DFT results

Within r2SCAN+rVV10, C8H20Br2CoO6 (P-1, triclinic) is found to have a net magnetic moment μ of 0.08 μ_B/atom.
FePd2Se2 (Ibam, orthorhombic) was studied in r²SCAN, where its net magnetic moment μ equals 0.00 μ_B/atom.
Within r2SCAN+U, Cs2NaCeCl6 (Fm-3m) is found to have a net magnetic moment μ of 0.10 μ_B/atom.
Within r²SCAN, SrVOSe2 (C2/m, monoclinic) is found to have a net magnetic moment μ of 0.23 μ_B/atom.
Within r2SCAN+U, NiB2O4 (C2/c, monoclinic) is found to have a net magnetic moment μ of 0.00 μ_B/atom.
GaCr3VTe8 (R3m, rhombohedral) was studied in r2SCAN+rVV10, where its net magnetic moment μ equals 0.77 μ_B/atom.
Within r²SCAN, Heusler Pd2MnSb (Fm-3m, cubic) is found to have a net magnetic moment μ of 1.11 μ_B/atom. When it is measured, the saturation moment per atom is 1.1 μB (powder).
Within r²SCAN, CoV2S4 (C2/m) is found to have a net magnetic moment μ of 0.14 μ_B/atom.
LaCrOS2 (Pnma) was studied in r²SCAN, where its net magnetic moment μ equals 0.60 μ_B/atom.
CuMnCr4Se8 (F-43m) was studied in r²SCAN, where its net magnetic moment μ equals 1.14 μ_B/atom.
Within r²SCAN, EuH2 (Pnma, orthorhombic) is found to have a net magnetic moment μ of 2.33 μ_B/atom.
Sr3CrTi2O9 (C2/m, monoclinic) was studied in r2SCAN+U, where its net magnetic moment μ equals 0.00 μ_B/atom.